Calculated properties

CO2 (space group Fd-3m)
functional: HSEsol
calculated band-gap energy: 5.89 eV

ZrSSe (space group P3m1)
functional: LDA
mean atomic volume: 22.8 Å3/atom

Hf2ZrGeO8 (space group P-4m2)
functional: SevenNet-l3i5 (machine-learned potential)
formation energy per atom: -2.85 eV/atom

Sn$_4$GePb$_7$ (space group Cm)
functional: PBEsol
formation energy per atom: 0.23 eV/atom

bismuth trisulfide, isolated sheet, under an in-plane biaxial strain of -2%
functional: r2SCAN
directional harmonic mean hole mass ⟨1/m$_h$*⟩⁻¹: 0.537 m_e
energy difference ΔE with respect to the unstrained lattice: 4.311 meV atom⁻¹
average in-plane stress σ$_{2D}$ (+ tensile, − compressive): -0.998 N/m

Li$_2$AgBi (space group F$\bar{4}$3m), +0.5% uniaxial strain parallel to [001]
functional: PET-OMat-S (machine-learned potential)
energy difference ΔE with respect to the unstrained lattice: 0.007 meV atom⁻¹
applied uniaxial stress (σ > 0 for tension): 0.016 GPa

MgZnO$_2$ (space group R$\bar{3}$m)
functional: WC
remark: doubtful: it includes the strain energy of another functional's geometry
E − E(Pmn21): -15.99 meV atom⁻¹

HfZrTiSe6, sheet, +1.5% biaxial strain in its plane
functional: HSE06
conduction band minimum below the vacuum level: 4.94 eV

B3 aluminium arsenide
functional: LDA
directional harmonic mean hole mass ⟨1/m$_h$*⟩⁻¹: 0.235 m_e

MgMn$_2$Se$_4$ (space group Fd$\bar{3}$m)
functional: LDA (VWN)
remark: doubtful
density of states within about 0.4 eV of the Fermi energy: 0.832 states/eV per atom
spin polarization near the Fermi level: -60.34 %

gray antimony (Sb), under 3 GPa
functional: MS2
mean atomic volume: 27.8 Å3/atom
observed: Sb (R-3m) at ambient pressure: volume 30.21 Å³/atom (299 K, diffraction)

Li$_3$Ag$_3$NAs (space group P3m1)
functional: MACE-MPA-0 (machine-learned potential)
mean atomic volume: 15.5 Å3/atom

cubic calcium titanium oxide (space group Pm$\bar{3}$m), Cmmm symmetry prior to relaxation
functional: WC
calculated band-gap energy: 1.83 eV
observed: CaTiO3 (Pnma): band gap 3.6 eV (approximate)

Sn2Ge3Te5 (space group Cm), +0.8% biaxial strain in the (001) plane
functional: PET-MAD-S 1.6 (machine-learned potential)
mean atomic volume: 30.3 Å3/atom

BP (space group P63/mmc)
functional: r2SCAN
density of states within about 0.2 eV of the Fermi energy: 0.243 states/eV per atom
avg. Fermi velocity v$_F$: 11.04 10⁵ m/s

TiMoS$_4$ (space group P$\bar{6}$m2), (0001) biaxial strain, ε$_∥$ = +3%, ε$_⊥$ = 0
functional: r2SCAN+D3(BJ)
remark: doubtful
density of states within about 0.2 eV of the Fermi energy: 0.189 states/eV per atom

sodium bismuth disulfide (space group R$\bar{3}$m), (0001) biaxial strain, ε$_∥$ = -1.5%, ε$_⊥$ = 0
functional: HSE06@PBE
calculated band-gap energy: 2.15 eV
observed: NaBiS2 (alloy, Fm-3m): band gap 1.4 eV (nanostructure, optical absorption)

Al2AsSb (space group R3m), -0.75% biaxial strain in the (0001) plane
functional: PET-OMat-S (machine-learned potential)
energy difference ΔE with respect to the unstrained lattice: 1.235 meV atom⁻¹
⟨σ$_∥$⟩ (tension positive): -0.967 GPa

InBAs$_2$ (space group P3m1)
functional: PBE
ρ: 5.415 g/cm3
⟨d$_{NN}$⟩: 2.255 Å
unit-cell edge length a: 3.829 Å
lattice constant c: 6.652 Å
mean B-site bond distance (CN = 4): 2.244 Å

Ge2CO6 (space group C2), +1.5% shear strain between [010] and [100]
functional: PET-MAD-S 1.6 (machine-learned potential)
energy difference ΔE with respect to the unstrained lattice: 0.324 meV atom⁻¹
tangential stress: 0.567 GPa

H2Sb2HfO6 (space group P-3m1)
functional: HSE06@PBE
calculated band-gap energy: 4.61 eV

BaCaZr$_2$O$_6$ (space group Amm2)
functional: PBEsol
mean atomic volume: 14.3 Å3/atom

Nb4VN5 (space group P-6m2), +1% biaxial strain in the (0001) plane
functional: PBEsol
density of states within about 0.2 eV of the Fermi energy: 0.151 states/eV per atom
energy difference ΔE with respect to the unstrained lattice: 4.550 meV atom⁻¹
⟨σ$_∥$⟩ (tension positive): 7.316 GPa

SrSnPb$_2$ (space group P4/mmm), under 1 GPa
functional: r2SCAN
volume change: -2.360 %